With DFT (LDA), we obtain for rhombohedral MgAl₂Se₄ (R3̄m) a cell volume per atom of 23.4 Å³ per atom.
Calculations on SrAg4Sb2 (R-3m) (+3% uniaxial strain along [11-20]) with rVV10 yield a cell volume per atom of 24.5 Å³ per atom. Measurements on unstrained SrAg4Sb2 (R-3m) find a volume of 23.19 Å³/atom (295 K, diffraction).
Calculations on hexagonal AlB₂ (aluminum diboride) (P6/mmm) (ε_[0001] = +0.5%, uniaxial) with hybrid DFT (HSE06) yield a cell volume per atom of 8.5 Å³ per atom.
With DFT-PBEsol, we obtain for B2Sc3N5 (R3m) a cell volume per atom of 10.8 Å³ per atom.
With CAM-B3LYP+SOC, we obtain for rhombohedral Ga₃AlP₂Sb₂ (R3m) (ε_[112̄0] = -2.4%, uniaxial) a cell volume per atom of 24.1 Å³ per atom.
With DFT (r2SCAN), we obtain for orthorhombic Ga₃AlAs₂Bi₂ (Cmm2) a cell volume per atom of 27.2 Å³ per atom.
With DFT-PBEsol, we obtain for chalcopyrite CuBS₂ ((100) biaxial strain, ε = +1.5%) a cell volume per atom of 14.0 Å³ per atom.
With r2SCAN+D3(BJ), we obtain for rhombohedral ordered Mg₀.₅Hg₀.₅S (R3̄m) ((0001) biaxial strain, ε = +1%) a cell volume per atom of 24.0 Å³ per atom.
Calculations on ZnTe (F-43m) with SevenNet-l3i5+D3(BJ) (machine-learned potential) yield a cell volume per atom of 28.3 Å³ per atom. In experiments on ZnTe (F-43m), the volume is 28.22 Å³/atom (diffraction).
Calculations on In3YSb2Te6 (Cm) with MACE-MPA-0 (machine-learned potential) yield a cell volume per atom of 34.7 Å³ per atom.
With SevenNet-l3i5 (machine-learned potential), we obtain for hexagonal Ti₅In (P6̄2m) ((0001) biaxial strain, ε = +0.5%) a cell volume per atom of 18.2 Å³ per atom.
Calculations on cubic ScCu₂Zn (Fm3̄m) with TM yield a cell volume per atom of 14.2 Å³ per atom.
With DFT-PBEsol, we obtain for orthorhombic CoGe₂ (cobalt digermanide) (Cmce) ((100) biaxial strain, ε = +3%) a cell volume per atom of 14.5 Å³ per atom.
Calculations on cubic In₃Sn (Pm3̄m) with DFT (r2SCAN) yield a cell volume per atom of 26.9 Å³ per atom.
With MACE-MPA-0 (machine-learned potential), we obtain for trigonal In₅AlAs₂Sb₄ (P3m1) ((0001) biaxial strain, ε = +2%) a cell volume per atom of 33.7 Å³ per atom.
Calculations on tetragonal Zn₄SSeTe₂ (P4̄2m) with DFT-PBEsol yield a cell volume per atom of 24.2 Å³ per atom.
Calculations on tetragonal Sr₃Sc₂O₇ (I4/mmm) with MACE-MPA-0 (machine-learned potential) yield a cell volume per atom of 14.8 Å³ per atom.
Calculations on Ba2ZrSnO6 (Fm-3m) (at 1.5 GPa) with DFT (r2SCAN) yield a cell volume per atom of 14.3 Å³ per atom.
Calculations on monoclinic TaWSe₃S (Pm) with rVV10 yield a cell volume per atom of 21.3 Å³ per atom.
With DFT (LDA), we obtain for Ta2NbSn3Se6 (P-62m) a cell volume per atom of 22.3 Å³ per atom.
With DFT (r2SCAN), we obtain for V2MoCr (Fm-3m) (+1.5% uniaxial strain along [110]) a cell volume per atom of 13.3 Å³ per atom.
With PET-OMat-S (machine-learned potential), we obtain for monoclinic Zn₃SiGe₂P₆ (C2) a cell volume per atom of 20.1 Å³ per atom.
Calculations on orthorhombic RbAgH₂I₄ (I222) with DFT (r2SCAN) yield a cell volume per atom of 34.9 Å³ per atom.
With DFT (r2SCAN), we obtain for rhombohedral ordered Ga₀.₅Al₀.₅O (R3̄m) (ε_[11̄00] = -1.2%, uniaxial) a cell volume per atom of 10.2 Å³ per atom.
With MACE-MPA-0+D3(BJ) (machine-learned potential), we obtain for SnPtS3Se (Cm) a cell volume per atom of 21.4 Å³ per atom.
Calculations on hexagonal CoB₂ (cobalt diboride) (P6₃/mmc) with rVV10 yield a cell volume per atom of 7.8 Å³ per atom.
With DFT (r2SCAN), we obtain for tetragonal HfTiMoNi (P4mm) a cell volume per atom of 15.8 Å³ per atom.
With DFT-PBEsol, we obtain for SrZn2GaSi (I4mm) (+2.4% uniaxial strain along [100]) a cell volume per atom of 19.2 Å³ per atom.
Calculations on orthorhombic CsAuMgTe₂ (Cmme) ((010) biaxial strain, ε = -1.5%) with hybrid DFT (HSE06) yield a cell volume per atom of 36.3 Å³ per atom.
Calculations on orthorhombic GeO₂ (germania) (Pna2₁) with HISS yield a cell volume per atom of 16.2 Å³ per atom. As measured, GeO2 (P42/mnm) has a volume of 9.22 Å³/atom (diffraction).
Calculations on hexagonal PdIn (P6₃/mmc) with SevenNet-0 (machine-learned potential) yield a cell volume per atom of 20.6 Å³ per atom.
With rSCAN, we obtain for cubic MgSc₂Al (Fm3̄m) a cell volume per atom of 20.8 Å³ per atom.